In experiments on CoSi2 (Fm-3m), the volume is 12.87 Å³/atom (diffraction). MACE-MPA-0 (machine-learned potential) gives hexagonal CoSi2 (P6/mmm, #191) a volume of 12.1 Å³/atom.

Experiment gives N4Si3 (P63/m) a static permittivity of 7.9 (ceramic, hot-pressed, at 10 GHz). PBE predicts that β-N4Si3 has an εs of 8.2.

PBEsol predicts that rhombohedral As2MgSn (R3m, #160) (-4.5% uniaxial strain along [0001]) has an E_strain of 10.14 meV atom⁻¹ and a uniaxial tensile stress (negative in compression) of -2.525 GPa.

AM05 predicts that orthorhombic ordered Sc0.75Al0.25N (Pmmm, #47) has a lowest optical phonon frequency at Γ (imaginary shown as negative) of 102.2 cm⁻¹.

In the lab, Te2W (1T' monolayer, Pmn21) shows a band gap of 0.06 eV (monolayer, film, doped, ARPES). LDA predicts that Td-Te2W (-3.6% biaxial strain in the (001) plane, other dimensions held) has a calculated band gap Eg of 0.00 eV.

optB88-vdW gives cubic Ir4LaSc (F-43m, #216) a ΔEf of -0.74 eV atom⁻¹.

PBEsol predicts that monoclinic AlInN3Y (C2/m, #12) (on the lattice of ScInAlN3) has an εs of 25.2.

r2SCAN gives Si5C4Ge (Imm2) (-2.25% biaxial strain in the (001) plane, other dimensions held) a DOS within ~0.2 eV of EF of 0.082 states/eV per atom and a ⟨σ∥⟩ (tension positive) of -10.53 GPa.